First-principles data

| Crystal | Space group | measured | Functional | Mean atomic volume [Å³/atom] |
|---|---|---|---|---|
| Gd3As2Te | P-3m1 | - | r²SCAN | 27.0 |
| rhombohedral Mo1 O6 V3 | R3, #146 | - | r2SCAN+rVV10 | 10.2 |
| Na2InAlTe4 | I-4 | - | HSE | 36.4 |
| hexagonal O1 Sn3 Ti5 | P6_3/mcm, #193 | - | r²SCAN | 16.6 |
| tetragonal SnSe2 (stannic selenide) | I-42d, #122 | SnSe2 (P-3m1): volume = 25.73 Å³/atom (diffraction) | r²SCAN | 32.5 |
| rhombohedral Au1 S2 Sc1 | R-3m, #166 | - | HSE | 23.0 |
| hexagonal Ag2 Sm1 Zn3 | P6/mmm, #191 | - | r²SCAN | 18.3 |
| KCrO2 | R-3m | volume = 11.97 Å³/atom (diffraction) | r2SCAN+U | 12.0 |
| Ca4MnO5 | I4/m | - | r²SCAN | 13.2 |
| monoclinic Ga1 Ge2 Pd8 | C2/m, #12 | - | r²SCAN | 15.1 |
| orthorhombic Ge1 Ho1 Mn1 | Pnma, #62 | volume = 19.36 Å³/atom (diffraction) | r²SCAN | 19.6 |
| monoclinic O6 Sr1 W2 | C2/m, #12 | - | r2SCAN+U | 14.4 |
| beta-manganese(IV) oxide | - | volume = 9.25 Å³/atom (diffraction) | r2SCAN+U | 9.2 |
| rhombohedral Ag2 Ba3 | R-3, #148 | - | r2SCAN+rVV10 | 39.8 |
| tetragonal ScNi2B2C (scandium nickel borocarbide) | I4/mmm, #139 | - | r²SCAN | 10.0 |
| cuprostibite (dicopper antimonide) | - | volume = 16.28 Å³/atom (diffraction) | r²SCAN | 16.2 |